DFT results

formula; symmetry; theory; bulk elastic modulus [GPa]; experiment
zircon-type ErVO4; -; PBE0; 146; bulk modulus = 134 GPa (single crystal, single-crystal XRD in helium)
rock salt SrO; Fm-3m, no. 225; BEEF-vdW; 81; bulk modulus = 89.26 GPa (rock salt, single crystal, 298 K, isothermal, ultrasonic pulse)
zinc blende ZnS; F-43m, no. 216; r2SCAN, Reuss's bound at 300 K; 76; bulk modulus = 76.9 GPa (sphalerite)
BaZnF4 (barium zinc fluoride); Cmc2_1, no. 36; HSE06+D3; 63; -
chalcopyrite-type ZnGeP2; -; RPBE; 68; bulk modulus = 79 GPa (energy-dispersive x-ray diffraction in a diamond anvil cell)
HoMnO3 (holmium manganese oxide); P6_3cm, no. 185; LDA; 185; -
C54 TiSi2; Fddd; LDA; 160; bulk modulus = 148.9 GPa (single crystal, Hill average of Nakamura's measured elastic constants)
monticellite (CaMgSiO4); Pnma; r2SCAN+D3; 114; bulk modulus = 113 GPa (olivine, single crystal, 300 K, isothermal, K' fixed at 4, natural sample with minor Fe, high-pressure X-ray diffraction)
LaRu4P12; Im-3; GGA-PBE; 163; bulk modulus = 172 GPa (filled skutterudite)
2H-SnS2; -; rVV10; 37; bulk modulus = 27.9 GPa
α-AgGaO2; -; r2SCAN+D3; 165; bulk modulus = 172 GPa (delafossite, powder, high-pressure X-ray diffraction)
wurtzite CdSe; P63mc; BEEF-vdW; 41; bulk modulus = 53 GPa (wurtzite)
h-LuMnO3; P6_3cm, no. 185; PBE+D3; 165; -
L12 NbRh3; -; GGA-PBE; 253; -
rock salt LiBr; -; revPBE; 22; bulk modulus = 23.52 GPa (298 K, isothermal)
rhombohedral PrAlO3; -; PET-OMat, Reuss's bound at 300 K, on a structure that the potential relaxed and DFT didn't; 177; -